DFT results

r²SCAN gives Mn4Ni3CuAs4 (P-43m, #215) an atomic volume of 15.1 A^3/atom. Experimentally, RbAuBr4 (phase not stated) has a density of 4.92 g/cm³ (pycnometry). GGA-PBEsol gives RbAuBr4 (P2_1/c, #14) a D_calc of 5.02 g/cm³. r²SCAN gives ThOs2B3 (Cmmm, #65) a calculated electronic band gap of 0.00 eV. r²SCAN gives Ti6PtGe (Pm-3, #200) (remark: the magnetic order is undecided) a magnetic moment of 0.06 Bohr magnetons per atom. r2SCAN+rVV10 predicts that BaTi(BO3)2 (P6_3/m, #176) has a shear modulus μ of 30 GPa and a modulus of elasticity of 83 GPa. r2SCAN+U gives TiVO4 (Pmc2_1, #26) an enthalpy of formation of -2.81 eV/atom. GGA-PBE gives simple cubic P an energy above the lowest-energy combination of other phases of 128 meV/atom. r2SCAN+U gives Fe2OF3 (C2/m, #12) a D_calc of 4.13 g/cm³ and an energy above the lowest-energy combination of other phases of 99 meV/atom. GGA-PBE predicts that EuW2B6 (Immm) has a D_calc of 10.19 g/cm³, an energy above the lowest-energy combination of other phases of 21 meV/atom, a cohesive energy of 6.66 eV/atom and a total density of states (TDOS) at EF of 0.36 per eV per atom. HSE predicts that BaCd(SO4)2 (P-3, #147) has a calculated smallest valence-to-conduction band separation at the same k-point of 6.61 eV, a D_calc of 4.07 g/cm³ and an energy above the lowest-energy combination of other phases of 13 meV/atom. Experimentally, KCuO (I-4m2) has a volume of 19.82 Å³/atom (diffraction). r²SCAN predicts that KCuO (Cmcm, #63) has an atomic volume of 21.2 A^3/atom. r2SCAN+D4 predicts that (CH4O)(Cl2) (P2_1, #4) has an enthalpy of formation of -0.41 eV/atom.